As2 O1 Si2 in Cmc21 | PBE (remark: without LO-TO splitting) | highest phonon wavenumber at q = 0 (without LO–TO splitting): 836 cm⁻¹
Se8 Sn7 Zn1 in Cm | rev-vdW-DF2 | formation energy: -0.43 eV atom⁻¹
InS (indium monosulfide) in P63/mmc, P63/mmc starting geometry | PBE+D3(BJ) | calculated direct gap Eg,dir: 0.812 eV; vs expt.: InS (orthorhombic, Pnnm): smallest direct gap = 2.58 eV (single crystal, 10 K, optical absorption)
ordered Zr0.25Ti0.75O2 in P2/m | rigid-ion Morse (force field) (remark: without LO-TO splitting) | highest phonon wavenumber at q = 0 (without LO–TO splitting): 906 cm⁻¹
NiGa2S4 in C2/m, +1.5% uniaxial strain along [010], other dimensions held | LDA | maximum local spin moment: 0.838 Bohr magnetons
CaZn2P2 in P-3m1 | PBEsol | cell volume per atom: 18.6 Å³ per atom; vs expt.: volume = 19.31 Å³/atom (diffraction)
Ni5 Pd3 Si8 in Pm | MACE-MPA-0 (machine-learned potential) | isotropic shear modulus μ (Hill approximation): 67.43 GPa | E_VRH: 176.9 GPa
Li1 Pb2 Zr1 in P4/nmm | PET-MAD-S 1.6 (machine-learned potential) (remark: without LO-TO splitting) | highest phonon wavenumber at q = 0 (without LO–TO splitting): 380 cm⁻¹